Computed values

In experiments on Mg (P63/mmc), the volume is 23.79 Å³/atom (diffraction). When hexagonal close-packed elemental magnesium is calculated with DFT-PBE, the volume is 22.9 Å³ per atom.
When HfSeS (space group P-3m1) (-4.5% biaxial strain in the (0001) plane) is calculated with PBE+D3(BJ), the volume is 21.2 Å³ per atom.
We ran DFT-PBEsol on zinc-blende GaSb (space group F-43m) and found that its volume is 28.5 Å³ per atom.
We ran DFT-PBE on K2Y2S3O (space group Pm) and found that its volume is 24.4 Å³ per atom.
We ran SCAN on Nb2Zr2TiN5 (space group R-3m) and found that its volume is 11.0 Å³ per atom.
We ran DFT-PBEsol on TiPtSi (space group Pnma) (-3% biaxial strain in the (001) plane) and found that its volume is 14.0 Å³ per atom.
When Mg16NiAl12 (space group R3m) is calculated with DFT-PBE, the volume is 19.5 Å³ per atom.
When NiZnMn4O8 (space group C2/m) is calculated with PBE+U, the volume is 11.4 Å³ per atom.
When ZnBi2TiO6 (space group P4/mmm) is calculated with DFT-PBE, the volume is 12.4 Å³ per atom.
We ran r2SCAN+rVV10 on W2Ni3Si Laves phase (-1.5% uniaxial strain along [0001]) and found that its volume is 11.8 Å³ per atom.
When KCrSi3O8 (space group P-1) is calculated with PBE+U, the volume is 13.2 Å³ per atom.
We ran rigid-ion Morse (force field) on TiSi2O6 (space group C2) (+0.8% biaxial strain in the (001) plane) and found that its volume is 14.6 Å³ per atom.
When AlB5N6 (space group P-62m) (-3% uniaxial strain along [1-100]) is calculated with GFN1-xTB (tight binding), the volume is 10.1 Å³ per atom.
We ran optB88-vdW on Ga3Al3P5Sb (space group P3m1) and found that its volume is 22.2 Å³ per atom.
Experimentally, C (Fd-3m) has a volume of 5.67 Å³/atom (283 K, diffraction). When carbon (space group R-3m) (started as R-3m (form 2)) is calculated with GFN1-xTB (tight binding), the volume is 8.6 Å³ per atom.
We ran PET-OMat-S (machine-learned potential) on HfTi3Si4 (space group P21/m) and found that its volume is 15.5 Å³ per atom.
We ran DFT-PBEsol on Pd2TeSe3 (space group P2_1) (-0.75% biaxial strain in the (010) plane) and found that its volume is 20.4 Å³ per atom.
When Li2CuBi (space group Fm-3m) is calculated with PET-MAD-S 1.6 (machine-learned potential), the volume is 16.8 Å³ per atom.
Experimentally, LiNbO3 (R3c) has a volume of 10.62 Å³/atom (300 K, diffraction). We ran PET-MAD-S 1.6 (machine-learned potential) on lithium metaniobate (space group R3m) and found that its volume is 12.4 Å³ per atom.
When IrCo2Ni (space group P4/mmm) (at 8 GPa) is calculated with MACE-MPA-0 (machine-learned potential), the volume is 11.7 Å³ per atom.
When unstrained Li2O (Fm-3m) is measured, the volume is 8.18 Å³/atom (diffraction). We ran PET-MAD-S 1.6 (machine-learned potential) on dilithium oxide (space group Fm-3m) (-2% biaxial strain in the (111) plane) and found that its volume is 7.7 Å³ per atom.
Experiment gives NiFe (P4/mmm) a volume of 11.49 Å³/atom (diffraction). We ran DFT-PBE on L10 NiFe and found that its volume is 11.3 Å³ per atom.
We ran DFT-r2SCAN on Cd4HgSe2Te3 (space group Imm2) (+1% biaxial strain in the (100) plane) and found that its volume is 33.1 Å³ per atom.
We ran DFT-PBEsol on Na4MnN2S (space group P4/mmm) (at 6 GPa) and found that its volume is 13.9 Å³ per atom.